Calculations on Hf3Co4Al (space group R-3m) (on the lattice of Hf3Ru4Al) with v2-sregTM yield a calculated bandgap of 0.00 eV.

Calculations on Nb2ZrSeTe5 (space group P3m1) (+2.4% biaxial strain in the (0001) plane) with rev-vdW-DF2 yield a calculated bandgap of 0.00 eV.

Calculations on Zr<sub>2</sub>PtS<sub>3</sub>Se<sub>3</sub> (space group R3, rhombohedral) with HSE06+D3(BJ) yield a calculated bandgap of 1.54 eV.

With MS1, we obtain for C<sub>4</sub>H<sub>8</sub>N<sub>10</sub>O<sub>8</sub> (space group P-1, triclinic) a calculated bandgap of 2.82 eV.

Calculations on SiO2 (space group P6322) (-2.4% uniaxial strain along [11-20], other dimensions held) with TASK yield a calculated bandgap of 8.64 eV. Experimentally, unstrained SiO2 (amorphous, fused silica) has a band gap of 9.0 eV (298 K).

With HSE06, we obtain for Pd<sub>5</sub>P (space group C2/m, monoclinic) (cell parameters taken from Pd<sub>5</sub>As) a calculated bandgap of 0.00 eV.

With MS-PBEl, we obtain for Sb2GaP2As (space group Immm) (at 10 GPa) a calculated bandgap of 0.00 eV.

With HSE12, we obtain for Co (space group Cmcm, orthorhombic) (spin polarisation off) a calculated bandgap of 0.00 eV. Experimentally, Co (P63/mmc) has a band gap of 0 eV (a metal, no gap).

With r2SCAN+rVV10, we obtain for AlNi<sub>4</sub>U (space group F-43m, cubic) (+1% (001) biaxial strain) a calculated bandgap of 0.00 eV.

With AM05, we obtain for Al<sub>5</sub>Co<sub>6</sub>Ti (space group Cmmm, orthorhombic) a calculated bandgap of 0.00 eV.

Calculations on RuTeCl (space group P-1, triclinic) (P-1 chemical order, 62% hetero-pairs) with HSE06 (remark: doubtful: the cells may differ in a second way, such as a distortion that only some of them made, so their differences needn't come from the stated change) yield a calculated bandgap of 0.71 eV.

With r2SCAN, we obtain for Zn<sub>3</sub>Hg<sub>2</sub>MgTe<sub>6</sub> (space group Pmm2, orthorhombic) (at p = 2 GPa) a calculated bandgap of 1.06 eV.

Calculations on Hg<sub>2</sub>CdS<sub>2</sub>Se (space group Cmc2<sub>1</sub>, orthorhombic) (at p = 1.5 GPa) with GAM yield a calculated bandgap of 0.15 eV.

With TASK, we obtain for SnPbSe<sub>3</sub> (space group Amm2, orthorhombic) (remark: doubtful: the cells may differ in a second way, such as a distortion that only some of them made, so their differences needn't come from the stated change) a calculated bandgap of 0.00 eV.

Calculations on ordered Ba<sub>0.5</sub>Sr<sub>0.5</sub>TiSn<sub>2</sub>O<sub>6</sub> (space group I4mm, tetragonal) with HSE06 yield a calculated bandgap of 2.40 eV.

Calculations on AlOBr (space group Pmmn, orthorhombic) with HSE06+D3(BJ) yield a calculated bandgap of 5.70 eV.

With DSH, we obtain for Rb<sub>6</sub>H<sub>4</sub>ClF (space group C2/m, monoclinic) a calculated bandgap of 6.25 eV.

With LDA, we obtain for In5C3As (space group P63mc) a calculated bandgap of 0.00 eV.

Calculations on Pb<sub>2</sub>PdLa (space group Cmcm, orthorhombic) (cell parameters taken from LaPdSn<sub>2</sub>) with HSE12+SOC yield a calculated bandgap of 0.00 eV.

Calculations on AlSe<sub>2</sub> (space group P-1, triclinic) with HSE06+D3 yield a calculated bandgap of 1.82 eV.

With PBEsol+DMFT, we obtain for Cu3Au-type Pt<sub>3</sub>V (at p = 6 GPa) a calculated bandgap of 0.00 eV.

With OFR2, we obtain for SnTi<sub>3</sub> (space group Pm-3m, cubic) (sheared by +3.38% between the [110] and [001] axes) a calculated bandgap of 0.00 eV.

Calculations on TaVNi6 (space group Pmm2) (+1.2% biaxial strain in the (010) plane) with SOGGA yield a calculated bandgap of 0.00 eV.

Calculations on Cd<sub>2</sub>OSe (space group P4/nmm, tetragonal) with LDA yield a calculated bandgap of 0.00 eV.

With HISS, we obtain for Cs2SnF6 (space group Fm-3m) a calculated bandgap of 9.35 eV.

Calculations on Eu2MgH6 (space group P-3m1) with HSEsol yield a calculated bandgap of 1.31 eV.

With rVV10+U, we obtain for ordered Zn<sub>0.5</sub>Hg<sub>0.5</sub>S<sub>0.5</sub>Se<sub>0.5</sub> (space group P3m1, trigonal) (-4.5% (10-10) biaxial strain) (remark: doubtful: the gap is so narrow that the bands may be crossed or inverted) a calculated bandgap of 0.12 eV.

With HSE06+D3(BJ), we obtain for Lu2S3 (space group R-3m) a calculated bandgap of 3.04 eV. When Lu2S3 (R-3c) is measured, the band gap is 3.2 eV.

With r2SCAN+rVV10+SOC, we obtain for Cu<sub>4</sub>IrTi (space group F-43m, cubic) (+2.4% (001) biaxial strain, out-of-plane dimension fixed) a calculated bandgap of 0.00 eV.

Calculations on SrPtP6 (space group C2/m) with MS2 yield a calculated bandgap of 0.59 eV.

Calculations on W<sub>2</sub>ZrO<sub>8</sub> (space group P-3m1, trigonal) with LDA+U yield a calculated bandgap of 3.34 eV. Experimentally, W2ZrO8 (P213) has a band gap of 4.0 eV (powder).

With MS2, we obtain for Sr2CoVO6 (space group Fm-3m) a calculated bandgap of 1.23 eV.